| crystal | space group | method | remark | result | lab value |
|---|---|---|---|---|---|
| rutile MnF2 | - | optB88-vdW | - | spin contribution to the Mn magnetic moment 4.14 μ_B | ordered moment 5 μB (rutile, for Mn) |
| tetragonal Mn2Sb | P4/nmm | BLYP | - | spin contribution to the Mn magnetic moment 3.49 μ_B | ordered moment 2.1 μB (for Mn, site I, neutron diffraction) |
| NiAs-type MnAs | - | revPBE | - | spin contribution to the Mn magnetic moment 3.15 μ_B; spin contribution to the As magnetic moment 0.13 μ_B | ordered moment 2.7 μB (NiAs type, powder, for Mn, 293 K, magnetic form factor extrapolated to zero scattering vector, neutron diffraction), ordered moment 0.23 μB (NiAs type, for As, induced, antiparallel to Mn moment, neutron diffraction) |
| cubic TlMnCl3 | - | AM05 | - | spin contribution to the Mn magnetic moment 4.19 μ_B | TlMnCl3 (phase not stated): ordered moment 4.7 μB (for Mn, 77 K) |
| Mn3Sn | P6_3/mmc, #194 | HSE06+D3 | D3 may have made this false | spin contribution to the Mn magnetic moment 4.30 μ_B | ordered moment 2.54 μB (single crystal, for Mn, single-crystal neutron diffraction at 300 K) |
| orthopyroxene-type MnGeO3 | - | revPBE+D3 | D3 may have made this false | spin contribution to the Mn magnetic moment 4.05 μ_B | ordered moment 4.37 μB (orthorhombic, for Mn, 1.1 K, Mn I site) |
| BaMnO3 | P6_3mc, #186 | r2SCAN0 | - | spin contribution to the Mn magnetic moment 2.60 μ_B | BaMnO3 (hexagonal, P63/mmc): ordered moment 3 μB (for Mn, 1.8 K) |
| La4Cu6MnS10 | P-1 | r2SCAN0 | - | spin contribution to the Mn magnetic moment 4.50 μ_B | - |